Calculated properties

crystal	symmetry	system	method	average volume per atom [A^3/atom]	observed
orthorhombic TiPtSi2	Pmmm, No. 47	-2% uniaxial strain along [010]	LAK	14	-
C22H4F8O2	P-1	at 4 GPa	rVV10	9	C22H4F8O2 (P-1) at ambient pressure: volume = 11.08 Å³/atom (296 K, diffraction)
orthorhombic Ba2ZnAl	Imm2, No. 44	-	DFT-PBEsol	31	-
tetragonal TiCo2	I4_1/amd, No. 141	-	DFT-PBEsol	11	TiCo2 (Fd-3m): volume = 12.55 Å³/atom (diffraction)
triclinic C6F8O4	P-1, No. 2	-1.5% uniaxial strain along [100]	HSE06+D3	12	-
tetragonal HfPd	P4/nmm, No. 129	+1.5% biaxial strain in the (110) plane	DFT-r2SCAN	19	-
rhombohedral Mn2Pd4InBi	R-3m, No. 166	-	DFT-PBEsol	16	-
MgSc3S	Cmcm	-	DFT-r2SCAN	22	-
Ca2LuNi7P3	I-4m2	-	DFT-PBEsol	14	-
tetragonal BaCu2O2	I4_1/amd, No. 141	-	SevenNet-l3i5 (machine-learned potential)	17	volume = 16.48 Å³/atom (diffraction)
CaInCl3	R3m	-	DFT-r2SCAN	32	-
rhombohedral Ti3Mo2C2N3	R3m, No. 160	at 8 GPa	DFT-PBEsol	9	-